{"compound": "TiSiO4", "space_group": "Cmmm", "method": "PBE", "remark": "without LO-TO splitting", "ω_max(Γ) [cm^-1]": 827}
{"compound": "lithium silver antimonide Li2AgSb", "space_group": "Cmcm", "system": "+0.8% (001) biaxial strain", "method": "PET-MAD-S 1.6 (machine-learned potential)", "remark": "without LO-TO splitting", "ω_max(Γ) [cm^-1]": 337}
{"compound": "ordered GaP0.5Sb0.5", "space_group": "P-4m2", "system": "+3% (001) biaxial strain, out-of-plane dimension fixed", "method": "PET-OMAD-S (machine-learned potential)", "remark": "without LO-TO splitting", "ω_max(Γ) [cm^-1]": 297}
{"compound": "scandium lead niobium oxide ScPb2NbO6", "space_group": "Amm2", "method": "MACE-MPA-0 (machine-learned potential)", "remark": "without LO-TO splitting", "ω_max(Γ) [cm^-1]": 696}
{"compound": "CdHgSTe", "space_group": "P3m1", "method": "PET-OMat-S+D3(BJ) (machine-learned potential)", "remark": "without LO-TO splitting", "ω_max(Γ) [cm^-1]": 257}
{"compound": "HfSi5N8", "space_group": "I-4", "method": "PET-MAD-S 1.6 (machine-learned potential)", "remark": "without LO-TO splitting", "ω_max(Γ) [cm^-1]": 986}
{"compound": "indium gallium aluminum antimonide InGaAlSb3", "space_group": "Imm2", "system": "+2% (100) biaxial strain", "method": "PET-OMat-S (machine-learned potential)", "remark": "without LO-TO splitting", "ω_max(Γ) [cm^-1]": 298}
{"compound": "intermetallic Ti3Al", "space_group": "Fm-3m", "method": "LDA", "remark": "without LO-TO splitting", "ω_max(Γ) [cm^-1]": 321}
{"compound": "hexagonal-diamond Ge", "system": "shear strain of +1.2% between the [11-20] and [0001] directions", "method": "PET-MAD-S 1.6 (machine-learned potential)", "remark": "without LO-TO splitting", "ω_max(Γ) [cm^-1]": 290, "experiment": "unstrained Ge (4-layer polytype, P63/mmc): highest zone-centre phonon 299 cm⁻¹ (powder, Raman)"}
{"compound": "CdZnSeTe", "space_group": "P3m1", "system": "ε = +2.4% along [11-20], all other strain components zero", "method": "Stillinger-Weber (force field)", "remark": "without LO-TO splitting", "ω_max(Γ) [cm^-1]": 295}
{"compound": "β-BeO", "system": "+2% (001) biaxial strain", "method": "PBEsol", "remark": "without LO-TO splitting", "ω_max(Γ) [cm^-1]": 955, "experiment": "unstrained BeO (bromellite, P63mc): highest zone-centre phonon 1097 cm⁻¹ (Raman)"}
{"compound": "spinel MgGa2O4", "space_group": "Fd-3m", "system": "-3% (001) biaxial strain, out-of-plane dimension fixed", "method": "PBEsol", "remark": "without LO-TO splitting", "ω_max(Γ) [cm^-1]": 734, "experiment": "unstrained MgGa2O4 (alloy, Fd-3m): highest zone-centre phonon 752.2 cm⁻¹ (Raman)"}
{"compound": "rock salt CsCl", "space_group": "Fm-3m", "system": "ε = +1% along [111], all other strain components zero", "method": "PBEsol", "remark": "without LO-TO splitting", "ω_max(Γ) [cm^-1]": 96, "experiment": "CsCl (Pm-3m): highest zone-centre phonon 101 cm⁻¹ (film, far-infrared transmission)"}
{"compound": "intermetallic Fe2Pt3Pd3", "space_group": "P4mm", "method": "SevenNet-l3i5 (machine-learned potential)", "remark": "without LO-TO splitting", "ω_max(Γ) [cm^-1]": 214}
{"compound": "TiGeO4", "space_group": "Cmmm", "method": "PBE+U", "remark": "without LO-TO splitting", "ω_max(Γ) [cm^-1]": 773}
{"compound": "ordered Si1.5Ge0.5C", "space_group": "I-4m2", "method": "PBE", "remark": "without LO-TO splitting", "ω_max(Γ) [cm^-1]": 711}